crystal, symmetry, system, functional, remark, result, experimental value
3R-MoSSe, -, "2D form, layer count 2", DFT-LDA, -, calculated smallest direct gap 1.246 eV, -
S1 Se1 Si1, "P3m1, No. 156", "2D form, 1 monolayer", r²SCAN+D3(BJ), doubtful, CBM depth below vacuum 5.20 eV, -
ordered W₀.₈Mo₀.₂, "Fmmm, No. 69", "(010) surface, 4.5-Å-thick slab", optB88-vdW, -, work function φ 4.37 eV, -
MgCd2ZnS4, Cm, "(010) surface, 10.0 Å film", DFT (PBEsol), -, surface energy per unit area 0.43 J/m2, -
Hg2 Pt1, "P4/mmm, No. 123", -, r2SCAN meta-GGA, -, cell length a 4.789 Å; c lattice constant 2.954 Å, "a = 4.675, c = 2.918 Å (Hg2 Pt1 type, tetragonal)"
ordered Hf₀.₅Ti₀.₅S₂, "P3̄m1, No. 164", "Sn replacing Ti (SnTi), on 1 of 4 sublattice sites", DFT-LDA, doubtful: it includes the strain energy of another functional's geometry, substitution energy E_sub 3.18 eV, -
orthorhombic NiGe, -, -, DFT (PBE), -, cell length a 5.395 Å; unit cell dimension b 3.477 Å; c lattice constant 5.840 Å; crystal density 7.963 g/cc; mean nearest-neighbor separation 2.353 Å; shortest interatomic distance 2.353 Å, "a = 5.4, b = 3.45, c = 5.85 Å (powder, X-ray diffraction, on the paper's own axes)"
H4FeMnO4, P2/m, "sheet, 1 layer", PW91, not the ground state, maximum spin magnetic moment on a single atom 4.428 μB, -
A-type Y₂O₃, "P3̄m1, No. 164", "(112̄0) surface, 5.5-Å-thick slab", HSE06@PBE, -, calculated band gap 3.64 eV, "bulk Y2O3 (cubic bixbyite, Ia-3): optical gap = 5.71 eV (powder, diffuse reflectance)"
Sc2Ni2Sn, P4/mbm, "(100) surface, 3.5 Å film", r2SCAN meta-GGA, -, DOS within ~0.2 eV of EF 0.687 states/eV per atom, -
ordered Zr₀.₅Ti₀.₅Si, "Pmn2₁, No. 31", -, PET-OMat-S (machine-learned potential), -, Hill shear modulus 87.75 GPa; Hill Young's modulus EH 217.8 GPa, -
SnBiSbTe4, C2/m, "sheet, 1 layer", rev-vdW-DF2, -, CBM depth below vacuum 4.49 eV, -
ordered Zr₀.₇₅Ti₀.₂₅Li, "I4mm, No. 107", -, PET-OMat-S (machine-learned potential), -, transverse acoustic velocity vT in polycrystalline form 2.206 km/s; θD^el 263.7 K, -
ordered PtS₀.₂₅Se₁.₇₅, -, "vanadium replacing Pt (site 1 of 3) in a sheet, on 1 of 8 sublattice sites", DFT (PBE), doubtful, CBM depth below vacuum 4.58 eV, -
O4 Ta1 Ti1, "I4̄m2, No. 119", "(100) surface, 7.9-Å-thick slab", MACE-MPA-0 (machine-learned potential), -, surface energy per unit area 0.68 J/m2, -
FeB-type HfSi, "Pnma, No. 62", -, DFT-LDA, -, volume per atom 16.4 A^3/atom, volume = 16.97 Å³/atom (diffraction)
Pb1 Th1, "R3̄m, No. 166", "(112̄0) surface, 7.0-Å-thick slab", DFT (PBEsol), -, surface energy per unit area 1.07 J/m2, -
hcp Ni, P63/mmc, "(0001) surface, 18.1 Å film", DFT-LDA, -, magnetic moment per atom 0.62 μB per atom, -
Mo1 Se4 Ta1, "Cm, No. 8", -, optB88-vdW, -, volume per atom 22.1 A^3/atom, -
As4 Ta1 W1, "Cm, No. 8", "neutral As vacancy (VAs) (next to 3 As, 2 Ta and 3 W), periodic cell with 36 atoms", DFT-LDA, -, DOS within ~0.4 eV of EF 0.365 states/eV per atom, -
S2 Se1 Te1 Zr2, -, 2D form, r2SCAN meta-GGA, -, IP 5.59 eV, -
cubic CaF₂, -, -, WC, -, calculated band gap 7.34 eV, band gap = 12.6 eV
Al4As3P, P-43m, -, PET-MAD-S 1.6 (machine-learned potential), -, incompressibility 70 GPa, -
Li1 N3 Si2, "Cmc2₁, No. 36", "(110) surface, 9.2-Å-thick slab", HSE06@PBE, -, CBM depth below vacuum 1.48 eV, -